First-principles data

HSE06 run on Ba9Dy4Ga2O18 (space group Fmmm) (remark: 4f levels left out) finished: computed Eg = 3.64 eV
HSE06 run on Au1 Br6 Cu1 Rb2 (space group I4/mmm) finished: computed Eg = 0.70 eV
HSE06 run on F4 Li3 O2 P1 (space group Ama2) finished: computed Eg = 8.33 eV
HSE06 run on Cl2 Cu3 I1 (space group I4̄m2) finished: computed Eg = 2.37 eV
PBEsol run on NaTaNi2Sb2 (space group R3m) finished: computed Eg = 0.00 eV
r2SCAN run on Fe4 P1 Si1 (space group P6̄) finished: computed Eg = 0.00 eV
HSE06 run on Cs1 F6 Na1 Ni2 (space group Amm2) finished: computed Eg = 6.18 eV
HSE06 run on Al1 O8 Rb1 Se2 (space group P1̄) finished: computed Eg = 5.65 eV
DD-r²SCANH with spin-orbit coupling run on orthorhombic silver indium disulfide finished: computed Eg = 1.90 eV [lab value: band gap = 1.98 eV (300 K, polarized electroreflectance)]
HSE06 run on I3 Mg1 Na1 (space group R3̄) finished: computed Eg = 4.37 eV
r2SCAN run on As4 Ca1 Rh6 (space group P6̄m2) finished: computed Eg = 0.00 eV
HSE06 run on copper chromium disulfide (space group R3m) finished: computed Eg = 1.54 eV [lab value: CuCrS2 (R3m): band gap = 0.83 eV (nanostructure, UV-vis-NIR absorption)]
HSE06 run on HgCd3O4 (space group C2) finished: computed Eg = 1.17 eV
HSE06 run on Y3NF6 (space group Fd-3m) finished: computed Eg = 4.44 eV
r2SCAN run on Mg3ZrCu2Hg2 (space group P4mm) finished: computed Eg = 0.00 eV
HSE06 run on F6 Mn1 Pb1 (space group R3̄m) finished: computed Eg = 4.54 eV